K4OS3Ti (R3m) was studied in HSE06, where its computed bandgap energy equals 3.48 eV.

Within PBEsol, AsNaNi (P4/nmm) is found to have an E_f of -0.36 eV atom⁻¹.

MgSiF6 (R-3) was studied in r²SCAN, where its net magnetic moment μ equals 0.00 μB per atom.

Within r2SCAN with spin-orbit coupling, AuSiAs (Cc) is found to have a CB-edge spin splitting Δ_c from r2SCAN of 71 meV, a r2SCAN share of the spin texture along one axis near the VBM of 63 %, a r2SCAN spin splitting at the valence band maximum of 40 meV, a Rashba spin-orbit coupling strength at the top of the valence band in r2SCAN of 0.90 eV Å and a valley splitting Δ_v of the valence band edge at the r²SCAN level of 0.000 meV.

Within evGW0 from r2SCAN, Ge2LiN3 (Cmc2_1) is found to have a lowest direct quasiparticle bandgap at the evGW₀ level of 5.02 eV. Experimentally, Ge2LiN3 (Cmc21) has a band gap of 4.16 eV.

Within HSE06, Bi2CdHfO6 (Pc) is found to have a net magnetic moment μ of 0.00 μB per atom.

Within r²SCAN, F4LiNbO (C2) is found to have a computed minimum direct energy gap of 5.07 eV.

Within the Bethe-Salpeter equation (on r2SCAN's bands), B2K3O12Ta3 (P-62m) (gap: G0W0) is found to have a BSE binding energy of the lowest singlet exciton of 0.448 eV, an energy of the first non-dark singlet exciton relative to the lowest singlet of 0.000 meV and an energy of the lowest singlet exciton relative to the lowest triplet of 7.3 meV.

MgOs2Si2 (I4/mmm) was studied in r²SCAN, where its density ρ equals 9.64 g/cm³, its atomisation energy per atom equals 5.78 eV atom⁻¹ and its total density of states (TDOS) at E_F equals 0.272 per eV per atom.

orthorhombic HfO3Sr (Pnma) was studied in r²SCAN, where its volume per atom equals 13.7 Å^3/atom.

Within r2SCAN+rVV10, tetragonal Na3PS4 is found to have a largest squared coupling factor of the longitudinal thickness mode of 5.7 %, a largest e_33 over all crystal orientations of 0.42 C m⁻² and a hydrostatic piezoelectric charge coefficient of 0.0 pC/N.

As2KRh2 (I4/mmm) was studied in r2SCAN+rVV10, from the Fermi surface, where its average plasma frequency ω_p equals 3.45 eV.

Within r²SCAN, BHO2 (Pna2_1) is found to have a volume per atom of 6.8 Å^3/atom. Experimentally, BHO2 (P21/c) has a volume of 8.88 Å³/atom (diffraction).

K2Sr2Sb4I3 (I4/mmm) was studied in optB86b-vdW, where its volume per atom equals 35.1 Å^3/atom.

CTiV2 (I4/mmm) (wavelength: 450, thickness: 10) was studied in PBE, for the best-conducting or the mean polarisation, where its lowest plasmon excitation energy (polarization-averaged or polarized along the best-conducting direction) equals 11.04 eV.

Within r2SCAN+rVV10, AlF4Rb (P4/mmm) is found to have an E_f of -3.69 eV atom⁻¹.